formula & symmetry & case & experiment & functional & remark & electron affinity [eV] \\
\hline
Hg4ZnSe5 & R3m & (11-20) surface, 4.3 Å film & - & RPBE & - & 3.41 \\
Bi2O2Se & I4/mmm & (101) surface, 3.7 Å film & - & HSE06@PBE & - & 3.30 \\
monoclinic AgNaO$_2$(100) surface & #12 & 8.4 Å thick film & - & PBEsol+D3(BJ) & - & 4.88 \\
OZn(10$\bar{1}$0) surface & - & 5.6 Å thick film & electron affinity 4.6 eV ((10-10) face) & HSE06@PBE & - & 4.38 \\
ordered Sb$_2$Se$_{1.5}$Te$_{1.5}$ & - & two-dimensional crystal & - & DFT-PBEsol & - & 4.79 \\
ordered GaSe$_{0.5}$S$_{0.5}$ & - & two-dimensional crystal & - & WC & - & 3.63 \\
rhombohedral Ag$_3$AuS$_2$(0001) surface & #155 & 5.5 Å thick film & - & LAK & - & 4.82 \\
STeTi & - & neutral point defect $\mathrm{Te_{Ti}}$ in a sheet, +3% in-plane biaxial strain, 36-atom supercell & - & AM05 & doubtful & 4.77 \\
cubic ordered Sn$_{0.5}$Ge$_{0.5}$(110) surface & #216 & 4.4 Å film with H-terminated surfaces & - & rev-vdW-DF2 & - & 3.75 \\
Cd$_2$Sb$_2$Sr & - & slab cut parallel to the (11$\bar{2}$0) plane, roughly 9 Å in thickness, outermost Sb sites occupied by As & - & DFT-r2SCAN & - & 3.03 \\
rhombohedral AsBrZn$_2$ & #160 & two-dimensional crystal, 1L nanosheet & - & optB88-vdW & doubtful & 3.95 \\
tetragonal HLiO & #129 & two-dimensional crystal, N = 2 layers & - & HSE06@PBE & - & 0.86 \\